{"compound": "SrMgCu", "space_group": "P4/nmm", "method": "HISS", "volume [Å³ per atom]": 27.6}
{"compound": "La3SnN", "space_group": "Imm2", "method": "SG4", "volume [Å³ per atom]": 27.3}
{"compound": "Zr2VIn", "space_group": "P4/mmm", "method": "PBEsol", "volume [Å³ per atom]": 19.6}
{"compound": "Bi2AsSe2", "space_group": "C2/m", "method": "r2SCAN", "volume [Å³ per atom]": 28.7}
{"compound": "YSc4", "space_group": "I4/mmm", "method": "r2SCAN", "volume [Å³ per atom]": 26.6}
{"compound": "Hf2AgNi", "space_group": "Amm2", "method": "LDA", "volume [Å³ per atom]": 16.9}
{"compound": "VMoSi4", "space_group": "C2/m", "method": "PBEsol", "volume [Å³ per atom]": 12.9}
{"compound": "Sc3FeO", "space_group": "Pm-3m", "system": "-1.5% biaxial strain in the (111) plane", "method": "PET-OMat-S (machine-learned potential)", "volume [Å³ per atom]": 17.0}
{"compound": "Ca2PtP", "space_group": "Amm2", "method": "BEEF-vdW", "volume [Å³ per atom]": 23.5}
{"compound": "RuPt", "space_group": "P4/mmm", "method": "r2SCAN", "volume [Å³ per atom]": 14.4}
{"compound": "Cu2Co2PtNi", "space_group": "P4/mmm", "method": "HSE06", "remark": "doubtful", "volume [Å³ per atom]": 12.9}
{"compound": "MgTe (magnesium telluride)", "space_group": "F-43m", "system": "-3% biaxial strain in the (111) plane", "observed": "unstrained MgTe (P63mc): volume = 33.00 Å³/atom (diffraction)", "method": "PBEsol", "volume [Å³ per atom]": 32.2}
{"compound": "Mo3Ni", "space_group": "Pm-3n", "method": "PBEsol", "volume [Å³ per atom]": 14.1}
{"compound": "Zr3Sc3Ru2Pd4", "space_group": "I4/mmm", "method": "PBEsol", "volume [Å³ per atom]": 17.3}
{"compound": "B4N2PAs", "space_group": "R3m", "system": "+2.4% uniaxial strain along [11-20]", "method": "HSE06", "volume [Å³ per atom]": 9.3}
{"compound": "Be2Hg2ZnS5", "space_group": "I-4m2", "system": "-1.2% uniaxial strain along [110]", "method": "r2SCAN", "volume [Å³ per atom]": 19.5}